Calculated properties

compound  symmetry  system  method  result  expt.
Fe4Co3Ni  Pmm2  -  WC  electronic density of states near the Fermi level (within about 0.2 eV) 1.204 states/eV per atom; spin polarization ratio near the Fermi energy -26.27 %; maximum site-projected spin moment 2.492 Bohr magnetons  -
Ni2Cu3Al3  C2/m  on the lattice of Ag2Cu3Al3  r2SCAN  electronic density of states near the Fermi level (within about 0.2 eV) 0.429 states/eV per atom  -
TaWCN  Pmm2  +2% biaxial strain in the (001) plane  PBEsol  electronic density of states near the Fermi level (within about 0.2 eV) 0.070 states/eV per atom; E(ε) − E(0) 21.61 meV atom⁻¹; average in-plane stress (σxx + σyy)/2 (tensile > 0) 16.18 GPa  -
Ta4AlGeC2  P-6m2  -  SCAN  electronic density of states near the Fermi level (within about 0.2 eV) 0.332 states/eV per atom  -
LuInAl2As4  P4/mmm  on the lattice of ScInAl2As4  PBEsol  electronic density of states near the Fermi level (within about 0.2 eV) 0.297 states/eV per atom  -
Sb  Im-3m  -  WC  electronic density of states near the Fermi level (within about 0.2 eV) 0.604 states/eV per atom; mean Fermi velocity ⟨vF⟩ 14.47 10⁵ m/s  -
GeSi2C2Sn  P3m1  +1.2% biaxial strain in the (0001) plane  PBEsol  electronic density of states near the Fermi level (within about 0.2 eV) 0.129 states/eV per atom; E(ε) − E(0) 3.223 meV atom⁻¹; average in-plane stress (σxx + σyy)/2 (tensile > 0) 2.956 GPa  -
CsMn2P2  I4/mmm  +1.6% biaxial strain in the (001) plane  r2SCAN  electronic density of states near the Fermi level (within about 0.2 eV) 0.584 states/eV per atom; spin polarization ratio near the Fermi energy -34.28 %; maximum site-projected spin moment 2.175 Bohr magnetons  CsMn2P2 (I4/mmm): ordered moment = 2.94 μB (for Mn, at 3.5 K, by neutron diffraction, on a powder)